Computed values

Calculations on monoclinic MoAs2(010) surface (space group #12) (d_slab = 8.2 Å) with DFT-HSE06 yield a workfunction of 4.65 eV.

Calculations on orthorhombic Ca2ZnO3(100) surface (space group #36) (d_slab = 11.2 Å) with DFT-PBEsol yield a valence band maximum below the vacuum level of 3.32 eV.

With HSE06+D3, we obtain for Zr2BrCl3I4 (space group P1) an alloy formation enthalpy from the C2/c parent compounds ZrBr2I2 and ZrCl2I2 of 0.284 meV atom⁻¹.

Calculations on monoclinic ZrSe3 (space group #11) with r2SCAN+D3(BJ) yield a cell volume per atom of 24.0 Å3/atom. In experiments on it, the volume is 23.89 Å³/atom (diffraction).

Calculations on NiSn4 (space group P4/nbm) with DFT-HSE06 yield a density of states within about 0.4 eV of the Fermi energy of 0.384 states/eV per atom.

With OFR2, we obtain for monoclinic GaAl4P2Sb3 (space group #8) a theoretical direct gap E_g,dir of 1.168 eV.

With DFT-PBEsol, we obtain for tetragonal AgCuAl(100) surface (space group #107) (d_slab = 7.8 Å) a workfunction of 4.18 eV.

With WC, we obtain for monoclinic MgCdZn4O6(100) surface (space group #12) (d_slab = 6.5 Å) a theoretical band gap of 0.88 eV.

With OFR2, we obtain for a neutral B interstitial in CaYIr4 (space group F-43m) (24-atom cell, from the pure elements) (remark: doubtful: it includes the strain energy of another functional's geometry) a formation energy of 1.36 eV.

Calculations on tetragonal AgZn2TlS4 (space group #121) with MACE-MPA-0 (machine-learned potential) yield a bulk modulus of 55 GPa.

Calculations on the Sn(i) (q = 0) defect in rhombohedral TiSn3S8 (space group #166) (24-site supercell, all Δμ = 0 relative to the elemental phases) with DFT-r2SCAN yield a formation energy of -0.16 eV.

Calculations on monoclinic In2Al4Te5Se (space group #8) with PET-OMAD-S+D3(BJ) (machine-learned potential) yield a ΔE_f of -0.28 eV/atom.

With r2SCAN+SOC, we obtain for Zr substituting for Sb in Cu3SbSe4 (space group I-42m) (1 in 4) (remark: doubtful: it includes the strain energy of another functional's geometry) a substitutional energy of -3.18 eV.

Calculations on monoclinic La3Au3Al5Ga (space group #8) with DFT-r2SCAN yield a cell volume per atom of 22.6 Å3/atom.

Calculations on Cs2NaAs (space group P63/mmc) with GW (G0W0@r2SCAN) yield a theoretical band gap of 0.82 eV.

Calculations on the (11-20) surface of SrAgCu (space group P-6m2) (13.4 Å film) with DFT-r2SCAN yield an avg. NN distance r_NN of 2.803 Å, a vertical distance between the film's topmost and bottommost nuclei of 11.29 Å and a shortest interatomic distance of 2.556 Å.

Calculations on Al substituting for As in Sn2AsTe (space group R3m) (1 in 7) with DFT-HSE06 yield a substitutional energy of 0.70 eV.

With DFT-r2SCAN, we obtain for orthorhombic Ni5InSn2 (space group #65) an average bond length from Sn to its 12 closest atoms of 2.737 Å.

With PBEsol+DMFT, we obtain for the Zn(Fe) defect in tetragonal Fe2TlSe2 (space group #139) (1 out of 10) a largest lasting magnetic moment of any d shell in the paramagnetic regime of 2.869 μ_B and a maximum equal-time d-shell moment of 2.984 μ_B.

With SevenNet-0 (machine-learned potential), we obtain for the Ge(Sb) defect in tetragonal Sc4BiSb2 (space group #122) (1 out of 8) a substitutional energy of 0.05 eV.

With DFT-HSE06, we obtain for Rh2O3(II)-type Fe2O3(100) surface (d_slab = 13.8 Å) a magnetic moment per atom of 2.00 μ_B/atom.

With PBEsol+DMFT, we obtain for Pb substituting for Ti in Ti2AlN (space group P63/mmc) (25% Pb) a largest lasting magnetic moment of any d shell in the paramagnetic regime of 0.175 μ_B and a maximum equal-time d-shell moment of 1.567 μ_B.

Calculations on hexagonal Sc2Fe3Cu(10-10) surface (space group #194) (d_slab = 12.5 Å) with DFT-HSE06 yield a workfunction of 3.21 eV.

Calculations on the In(Al) (q = 0) defect (site 2 of 7) in monoclinic InAl7P6As2 (space group #8) (32-site supercell, all Δμ = 0 relative to the elemental phases) with LAK (remark: doubtful: it includes the strain energy of another functional's geometry) yield a formation energy of 0.75 eV.